Compound & Symmetry & Case & Functional & Remark & Cell volume per atom [A^3/atom] & experimental value \\
\hline
CsRbBr₂F₂ & I4mm & at 4 GPa & optPBE-vdW & - & 25.8 & - \\
CsScMnCl6 & P312 & - & DFT-PBEsol & - & 31.2 & - \\
stannite Cu₂HgGeS₄ & I4̄2m & - & optPBE-vdW & - & 20.9 & volume = 19.84 Å³/atom (diffraction) \\
TaNbO₂Br₄I₂ & Cm & uniaxial [001] strain of -0.8% & r2SCAN+rVV10 & - & 27.6 & - \\
Ni₃C & R3̄c & +2% equibiaxial strain in (101̄0) & DFT-HSE06 & - & 9.7 & - \\
Zr4CN & Cmmm & -1% biaxial strain in the (010) plane & TPSS & - & 16.4 & - \\
Mn₄Pd₃Pt & P4/mmm & - & DFT-r2SCAN & not the ground state & 15.0 & - \\
Nb₃S₂ & I4/mmm & - & r2SCAN+D3(BJ) & - & 16.9 & - \\
P & R3̄m & - & SevenNet-0+D3(BJ) (machine-learned potential) & - & 23.6 & P (Cmce): volume = 19.03 Å³/atom (293 K, diffraction) \\
KAg2SbSe4 & I-42m & - & HISS & - & 29.4 & - \\
ScGeTe3 & P-31m & - & rev-vdW-DF2 & - & 30.9 & - \\
CdSnO₃ & R3c & - & DFT-PBEsol & - & 12.4 & - \\
TaRh2B4 & Immm & -0.75% uniaxial strain along [001] & DFT-PBEsol & - & 9.3 & - \\
CaLaPtCu & P3m1 & - & DFT-PBEsol & - & 24.4 & - \\
α-AgAlO₂ & - & - & DFT-PBEsol & - & 11.0 & AgAlO2 (P63/mmc): volume = 11.09 Å³/atom (diffraction) \\
SnTi3S8 & C2/m & - & rVV10 & - & 20.7 & - \\